DFT results

crystal, symmetry, functional, remark, result, measured
L12 GaPt3, No. 221, r2SCAN meta-GGA, -, ΔH_f -0.46 eV atom⁻¹, "formation enthalpy = -165 kJ/mol (powder, direct synthesis calorimetry at 1373 K)"
tetragonal AgCa2Pt3Si4, No. 115, r2SCAN meta-GGA, -, plasma frequency ω_p 4.77 eV; √⟨v_F²⟩ 6.32 ×10⁵ m/s; ρ_0 × λ 14.2 ×10⁻¹⁶ Ω m²; lowest Drude plasma frequency 2.79 eV; plasma frequency along the direction where it is highest 5.49 eV; figure of merit ρλ along the optimal transport axis 10.7 ×10⁻¹⁶ Ω m², -
cubic La12Rh6Sn, No. 204, r2SCAN meta-GGA, -, ⟨V_Bader⟩(La) 28.1 Å3; ⟨V_Bader⟩(Rh) 27.4 Å3; ⟨V_Bader⟩(Sn) 49.7 Å3, -
trigonal P2SY3, No. 164, r2SCAN meta-GGA, -, "CIELAB lightness L* 56; CIELAB a* -2; b* value -7; CIE 1976 a,b chroma 7", -
AlB2-type holmium diboride, -, r2SCAN meta-GGA, -, interband ε_2 at 0.5 eV 0.00; interband ε_2 at 0.75 eV 0.05; interband ε_2 at 1 eV 0.49; interband ε_2 at 1.25 eV 1.3; interband ε_2 at 1.5 eV 5.6; interband ε_2 at 2 eV 7.6, -
monoclinic BaCr2O8Pb, No. 12, r2SCAN meta-GGA, -, calculated E_g^dir (with SOC) 2.55 eV, -
triclinic C40H24N2Ni2O10, No. 2, r2SCAN+rVV10, -, stiffness coefficient c45 -5.8 GPa; stiffness coefficient c46 -0.2 GPa; stiffness coefficient c56 2.8 GPa, -
monoclinic HfNb, No. 11, r2SCAN meta-GGA, -, calculated band gap with SOC 0.00 eV, "HfNb (phase not stated): band gap = 0 eV (a metal, no gap)"
orthorhombic CoNbW, No. 70, r2SCAN meta-GGA, -, atomic volume 14.6 Å³ per atom, -
monoclinic Ge2Mg2Rh, No. 12, r2SCAN meta-GGA, -, compression modulus 89 GPa, -
monoclinic Nd5O12Tc2, No. 12, r2SCAN meta-GGA, 4f levels left out, E_hull 0.0 meV atom⁻¹; mass density 6.70 g/cm³; total magnetic moment without the 4f contribution 0.00 μB per formula unit, -
hexagonal PPaRu, No. 187, HSE06 hybrid DFT, -, calculated VBM–CBM gap 0.00 eV, -
monoclinic Na2PuSbTe4, No. 10, r2SCAN+rVV10, -, magnetization M 0.00 μ_B/atom, -
orthorhombic Mn3Zn10, No. 42, r2SCAN meta-GGA, -, magnetization M 0.00 μ_B/atom, -
orthorhombic NiPtZr2, No. 38, r2SCAN meta-GGA, -, ΔH_f -0.82 eV atom⁻¹, -
KCON5, P21/c, r2SCAN meta-GGA, -, ⟨V_Bader⟩(K) 21.5 Å3; ⟨V_Bader⟩(C) 5.2 Å3; ⟨V_Bader⟩(O) 17.5 Å3; ⟨V_Bader⟩(N) 12.2 Å3, -